## Mn2CoIn (F-43m), +3.6% biaxial strain in the (001) plane, other dimensions held
PBEsol results
remark: doubtful
density of states within about 0.2 eV of the Fermi level: 0.768 states/eV per atom
mean Fermi velocity: 1.994 10⁵ m/s
spin polarisation near the Fermi level: -7.35 %
largest spin moment on one atom: 3.301 μB
magnetocrystalline anisotropy (positive for an easy axis): -0.027 meV/atom
magnetocrystalline anisotropy per volume (positive for an easy axis): -0.302 MJ/m³

## Pd8TeSe (C2)
LDA results
density of states within about 0.2 eV of the Fermi level: 0.713 states/eV per atom

## L10 FePt (P4/mmm), at 8 GPa
HSE03 results
density of states within about 0.2 eV of the Fermi level: 0.389 states/eV per atom
spin polarisation near the Fermi level: -45.82 %
largest spin moment on one atom: 3.331 μB
measured: FePt (P4/mmm): ordered moment = 2.8 μB (for Fe, by neutron diffraction, on a bulk sample)

## TiFe3Al2 (P4/mmm), (001) plane strained biaxially by -2.4%
MS2 results
density of states within about 0.2 eV of the Fermi level: 0.519 states/eV per atom
spin polarisation near the Fermi level: -15.29 %
largest spin moment on one atom: 0.971 μB
energy relative to the unstrained cell: -11.81 meV/atom
mean in-plane stress, positive in tension: -4.509 GPa

## ScMo5 (C2/m)
HISS results
density of states within about 0.2 eV of the Fermi level: 0.520 states/eV per atom

## Pd8Te (I4/mmm), +2.25% uniaxial strain along [110]
PBEsol results
density of states within about 0.2 eV of the Fermi level: 1.030 states/eV per atom
energy relative to the unstrained cell: 1.023 meV/atom
uniaxial stress, positive in tension: 1.194 GPa

## Hf2Ni3Cu3 (R32)
LDA results
density of states within about 0.2 eV of the Fermi level: 0.444 states/eV per atom

## LiSr2RuO6 (I4/m)
WC results
density of states within about 0.2 eV of the Fermi level: 0.546 states/eV per atom
largest spin moment on one atom: 0.001 μB

## MgAu8 (I4/mmm), on the lattice of MgPt8
r²SCAN results
density of states within about 0.2 eV of the Fermi level: 0.282 states/eV per atom

## Hf4InC2As (P-6m2)
r²SCAN results
density of states within about 0.2 eV of the Fermi level: 0.368 states/eV per atom

## BaPd2Si (Pmmn)
r²SCAN results
density of states within about 0.2 eV of the Fermi level: 0.401 states/eV per atom

## CrV2NbN4 (I-4m2)
PBEsol results
remark: doubtful
density of states within about 0.2 eV of the Fermi level: 0.705 states/eV per atom
spin polarisation near the Fermi level: -12.98 %
largest spin moment on one atom: 2.132 μB

## Ta3NbW2Cu2 (Pmm2)
optB88-vdW results
density of states within about 0.2 eV of the Fermi level: 0.859 states/eV per atom

## Ir3NiCu2 (P4mm), lattice fixed to that of Co3NiCu2
r²SCAN results
density of states within about 0.2 eV of the Fermi level: 0.692 states/eV per atom

## Hf3PAs (Cmcm)
optPBE-vdW results
density of states within about 0.2 eV of the Fermi level: 0.494 states/eV per atom

## V5Ru3 (P4/mmm), (001) plane strained biaxially by +1.5%
r2SCAN+SOC results
density of states within about 0.2 eV of the Fermi level: 1.073 states/eV per atom
energy relative to the unstrained cell: 8.210 meV/atom
mean in-plane stress, positive in tension: 6.673 GPa

## Cu2CdPbS3Te (Cm)
PBEsol results
density of states within about 0.2 eV of the Fermi level: 0.302 states/eV per atom
shear modulus (Hill average): 18.09 GPa
Young's modulus (Hill average): 49.44 GPa
Poisson's ratio (Hill average): 0.367
longitudinal speed of sound in a polycrystal: 3.806 km/s
transverse speed of sound in a polycrystal: 1.747 km/s

## Zr3Pd2Cu (Cmmm), lattice fixed to that of Zr3Co2Cu
optB88-vdW results
density of states within about 0.2 eV of the Fermi level: 1.085 states/eV per atom

## Pu2O2Se (P-3m1)
LDA results
remark: doubtful
density of states within about 0.2 eV of the Fermi level: 1.914 states/eV per atom
spin polarisation near the Fermi level: 99.33 %

## UAg2Si2 (I4/mmm)
LDA (VWN) results
density of states within about 0.2 eV of the Fermi level: 1.631 states/eV per atom
spin polarisation near the Fermi level: 72.44 %
largest spin moment on one atom: 2.065 μB

## Hf4CrCN4 (I4mm)
MS0 results
density of states within about 0.2 eV of the Fermi level: 0.273 states/eV per atom
spin polarisation near the Fermi level: 3.61 %
largest spin moment on one atom: 2.702 μB

## WC2 (R-3m), lattice fixed to that of WB2
HSE03 results
density of states within about 0.2 eV of the Fermi level: 0.271 states/eV per atom
mean Fermi velocity: 8.692 10⁵ m/s

## U2NBiSe2 (P-4m2)
SOGGA results
density of states within about 0.2 eV of the Fermi level: 1.918 states/eV per atom
spin polarisation near the Fermi level: 80.72 %
largest spin moment on one atom: 2.241 μB

## TiRh2Al (Fm-3m), lattice fixed to that of TiCo2Al
TM results
density of states within about 0.2 eV of the Fermi level: 0.675 states/eV per atom
mean Fermi velocity: 3.170 10⁵ m/s

## FeCoZn (P63/mmc)
PBEsol results
density of states within about 0.2 eV of the Fermi level: 0.896 states/eV per atom
spin polarisation near the Fermi level: -50.92 %
largest spin moment on one atom: 2.476 μB

## Ga3TiSn2N2 (P3m1), on the lattice of Sc3TiSn2N2
r²SCAN results
density of states within about 0.2 eV of the Fermi level: 0.312 states/eV per atom

## CoPtPdCu (F-43m)
r2SCAN+rVV10 results
density of states within about 0.2 eV of the Fermi level: 0.671 states/eV per atom
mean Fermi velocity: 3.311 10⁵ m/s
spin polarisation near the Fermi level: -74.33 %
largest spin moment on one atom: 2.308 μB

## Hf3Te2 (I4/mmm), +2.25% [100] uniaxial strain
rVV10 results
density of states within about 0.2 eV of the Fermi level: 0.527 states/eV per atom
energy relative to the unstrained cell: 3.220 meV/atom
uniaxial stress, positive in tension: 2.021 GPa

## In3Al2N4As (Imm2), (001) plane strained biaxially by -0.8%
HSE06 results
density of states within about 0.2 eV of the Fermi level: 0.048 states/eV per atom

## Ti3Ta2AlC2 (P3m1)
PBEsol results
density of states within about 0.2 eV of the Fermi level: 0.668 states/eV per atom

## IrPd2Ge4 (P-1), +1% [001] uniaxial strain
LDA results
density of states within about 0.2 eV of the Fermi level: 0.334 states/eV per atom

## Ta2Al (I4/mmm)
rev-vdW-DF2 results
density of states within about 0.2 eV of the Fermi level: 0.968 states/eV per atom
mean Fermi velocity: 3.010 10⁵ m/s